Simulation summary

Formula, Symmetry, Case, experimental value, Theory, Remark, Computed smallest direct gap [eV]
BiSbTe3, -, "sheet, +1.6% biaxial strain in its plane", -, HSE06@PBE, -, 1.321
LaYGa2O6, P4/mmm, at 12 GPa, -, HSE06@PBE, -, 4.999
HfPtS4, "P2/m, monoclinic", -1% biaxial strain in the (100) plane, -, GW (G0W0 from PBE), "doubtful: the step to a band edge, which was taken from another method's bands, may not hold here", 1.461
ScAl2BiO6, "R3, rhombohedral", -, -, PBEsol0, -, 4.791
CdZnGeO4, "Imma, orthorhombic", +1% biaxial strain in the (010) plane, -, PBE, -, 0.995
HfZr2TiO8, C222, +1.6% uniaxial strain along [001], -, PBEsol0, -, 5.258
ordered WSe1.5Te0.5, "P3m1, trigonal", "+2% biaxial strain in the (0001) plane, other dimensions held", -, PBE+D3(BJ), -, 0.952
MgSnO3, R32, +2.4% uniaxial strain along [11-20], -, HSE06@PBE, -, 3.902
Y2Sc2InN5, "R3m, rhombohedral", -1.5% biaxial strain in the (11-20) plane, -, PBE, -, 1.206
tungsten(VI) oxide, "Cmcm, orthorhombic", +3% shear strain between [001] and [100], "unstrained WO3 (P21/c): smallest direct gap = 3.5 eV (direct optical gap, photoelectrochemical)", HSE06@PBE, -, 3.013
ordered Al0.5Ga0.5N, "P3m1, trigonal", -, -, HSEsol, -, 4.183
Cd2Zn2Se3Te, Cm, -1.5% biaxial strain in the (001) plane, -, HSE06@PBE, -, 1.053
BaSrPbZrO6, F-43m, -, -, PBEsol, -, 2.524
As4SSe3I4, Pm, -, -, PBE+D3(BJ), -, 1.171
GaAgO2, "P63/mmc, hexagonal", on the lattice of ScAgO2, unstrained GaAgO2 (Pna21): band gap = 2.2 eV (powder), HSE03, -, 2.536
Cd3SiGe2N6, "C2/m, monoclinic", -, -, HSE06@PBE, -, 2.352
Ba3ReH7, "P63/mmc, hexagonal", -, -, WC, -, 0.645
stannic oxide, "C2/c, monoclinic", -, SnO2 (P42/mnm): band gap = 3.6 eV (n-type), HSE06@PBE, -, 2.747
MoSSe, P-3m1, -, -, GW (G0W0 from PBE), doubtful, 2.188
SnGeBi4Te8, -, nanosheet, -, PBE, -, 0.436
Mg3SSeTe, "P3m1, trigonal", -0.5% uniaxial strain along [11-20], -, HSE06@PBE, -, 2.137
Mg4SiGe3N8, "P1, triclinic", -, -, mBJ, -, 3.870
lanthanum gallate, "Imma, orthorhombic", -0.75% uniaxial strain along [001], "unstrained LaGaO3 (orthorhombic perovskite, Pnma): band gap = 4.4 eV", HSE06, -, 5.080
In2GaAlS6, R3, -, -, PBE0@PBE, -, 2.801